Calculated properties

crystal, symmetry, system, experiment, theory, remark, result
La2ZnSnO6, Fm-3m, -, -, PBEsol, -, density ρ 7.249 g cm⁻³; mean nearest-neighbor separation 2.160 Å; lattice parameter along the a axis 7.996 Å; average nearest-neighbor distance at the 6-coordinate Sn site 2.006 Å
Co (cobalt), "Fm3̄m, cubic", +0.5% uniaxial strain along [111], "unstrained Co (close-packed cubic, Fm-3m): saturation moment per atom = 1.7 μB", LDA, -, net spin moment 1.49 μ_B/atom
HfTiO₄ (hafnium titanate), "R3̄m, rhombohedral", -, HfTiO4 (Pbcn): density = 7.21 g/cm³, PBE, -, density ρ 7.853 g cm⁻³; mean nearest-neighbor separation 2.112 Å; lattice parameter along the a axis 3.538 Å; length of lattice vector c 16.99 Å; average nearest-neighbor distance at the 8-coordinate Ti site 2.122 Å
TaVO₅, "Pmm2, orthorhombic", +3% shear strain between [010] and [001], -, r²SCAN, -, harmonic mean of the directional hole effective masses 2.454 m0; elastic strain energy 2.224 meV per atom; shear stress τ 1.825 GPa
beta-cristobalite silica, "I4̄2d, tetragonal", +0.5% biaxial strain in the (001) plane, "unstrained SiO2 (rutile (stishovite), P42/mnm): highest zone-centre phonon = 967 cm⁻¹ (Raman scattering)", PBE, without LO-TO splitting, highest phonon wavenumber at q = 0 (without LO–TO splitting) 1105 1/cm
niccolite (nickel arsenide), -, -, -, r²SCAN, -, density of states within about 0.2 eV of the Fermi energy 0.494 states/eV per atom; mean carrier speed at the Fermi energy 5.949 10⁵ m/s
W₃Mn₃Pt₂, "P6̄m2, hexagonal", -, -, LAK, -, density of states within about 0.2 eV of the Fermi energy 0.809 states/eV per atom
InGaSb₂, "P3m1, trigonal", -1% biaxial strain in the (0001) plane, -, rSCAN, -, volume 31.7 Å³ per atom